DFT results

At the HSE12 level, the (101) surface plane of tetragonal Sr2SbBr (I4_1/amd) (film 17.5 angstroms in thickness) shows an ionisation energy of 3.38 eV.
According to DFT-HSE06, the (010) surface plane of monoclinic Na2Li2NpO5 (Cm) (film 9.0 angstroms in thickness) has an ionisation energy of 5.38 eV.
At the DFT (LDA) level, the (11-20) surface plane of rhombohedral RbLi2SbBr6 (R-3) (film 10.3 angstroms in thickness) shows an ionisation energy of 6.65 eV.
At the PBEsol+U level, the (100) surface plane of tetragonal NbVO5 (P4/nmm) (film 6.8 angstroms in thickness) shows an ionisation energy of 7.58 eV.
According to mTASK, the (010) surface plane of imiterite Ag2HgS2 (film 3.9 angstroms in thickness) has an ionisation energy of 5.04 eV.
At the DFT-PBEsol level, the (11-20) surface of Cs3K2AuAs2 (R-3m) (6.0 Å film) shows an ionisation energy of 1.47 eV.
According to DFT (LDA), the (010) surface of Tl2PdHgCl6 (C2/m) (10.2 Å film) has an ionisation energy of 6.41 eV.
According to DFT-HSE06, the (110) surface of SnGe4 (I41/a) (9.8 Å film, hydrogen-capped) has an ionisation energy of 4.95 eV.
According to SG4, the (010) surface plane of orthorhombic Ge3O4 (Pbam) (film 20.9 angstroms in thickness) has an ionisation energy of 5.48 eV.
According to DFT-PBEsol, the (100) surface of K2CN2 (C2/m) (5.4 Å film) has an ionisation energy of 2.67 eV.
According to DFT-r2SCAN, the (010) surface plane of monoclinic LaCO (C2/m) (film 7.9 angstroms in thickness) has an ionisation energy of 4.75 eV.
At the DFT-PBEsol level, the (010) surface plane of monoclinic Mg5CdS6 (C2/m) (film 16.6 angstroms in thickness) shows an ionisation energy of 4.89 eV.
At the DFT-HSE06 level, the (110) surface of NaBaHgBi (F-43m) (5.7 Å film) shows an ionisation energy of 3.45 eV.
At the DFT-r2SCAN level, the (11-20) surface plane of rhombohedral SrTiF6 (R-3m) (film 14.3 angstroms in thickness) shows an ionisation energy of 9.74 eV.
At the DFT-r2SCAN level, the (010) surface plane of monoclinic Cu2ZnSiS3Se (Cm) (film 7.4 angstroms in thickness) shows an ionisation energy of 5.76 eV.
At the DFT-HSE06 level, the (11-20) surface plane of rhombohedral ordered PbSe0.4Te0.6 (R-3m) (film 4.5 angstroms in thickness) shows an ionisation energy of 5.06 eV.
According to DFT (LDA), the (100) surface plane of tetragonal K2CdGeO4 (I-4) (film 8.8 angstroms in thickness) has an ionisation energy of 5.78 eV.
At the DFT-PBEsol level, the (010) surface of SrMn2F6 (C2/m) (4.1 Å film) (remark: not the ground state) shows an ionisation energy of 4.77 eV.
According to DFT-HSE06, the (110) surface of MgAgCl3 (P21/m) (13.1 Å film) has an ionisation energy of 7.62 eV.
At the SCAN+rVV10 level, a sheet of GaGeSe (R-3m) (2 layers) shows an ionisation energy of 5.15 eV.
At the r²SCAN+rVV10 level, the (110) surface plane of tetragonal Pb3Sn2SeTe4 (I4/mmm) (film 9.5 angstroms in thickness) shows an ionisation energy of 4.39 eV.
According to DFT-PBEsol, the (101) surface plane of tetragonal Tl2MnCl2Br4 (I4/mmm) (film 11.4 angstroms in thickness) has an ionisation energy of 6.45 eV.
At the DFT-PBEsol level, the (100) surface plane of tetragonal Na3TaS4 (I-42m) (film 12.3 angstroms in thickness) shows an ionisation energy of 5.29 eV.
According to HSE12s, a neutral missing chlorine atom (VCl) in a sheet of LaH2Cl (72-site supercell) (remark: doubtful) has an ionisation energy of 4.55 eV.
According to PBEsol+D3, the (100) surface plane of tetragonal MgGa2GeN4 (I-42m) (film 11.4 angstroms in thickness) has an ionisation energy of 5.69 eV.
According to DFT-HSE06, the (010) surface of LiSeAsS (Cm) (5.3 Å film) has an ionisation energy of 5.62 eV.
At the r²SCAN+D3(BJ) level, a sheet of CdCl2 (R-3m) (3 layers) shows an ionisation energy of 8.34 eV.
At the AM05 level, the (010) surface plane of monoclinic Cs4RhO4 (C2/m) (film 6.6 angstroms in thickness) shows an ionisation energy of 1.02 eV.
At the r²SCAN+D4 level, the (10-10) surface plane of wurtzite CdSe (P6_3mc) (film 14.9 angstroms in thickness) shows an ionisation energy of 5.96 eV. In experiments on CdSe (P63mc), the ionisation energy is 6.62 eV (photoemission).
According to HISS, an isolated sheet of triclinic In2SiS3 (P-1) (1-layer) has an ionisation energy of 5.74 eV.
According to DFT-HSE06, the (001) surface plane of monoclinic NaRuBi2O6 (P2_1/c) (film 8.0 angstroms in thickness) (remark: not the ground state) has an ionisation energy of 5.26 eV.
At the r²SCAN+D3(BJ) level, an isolated sheet of monoclinic Hf3PtSe8 (C2/m) (1-layer) shows an ionisation energy of 5.66 eV.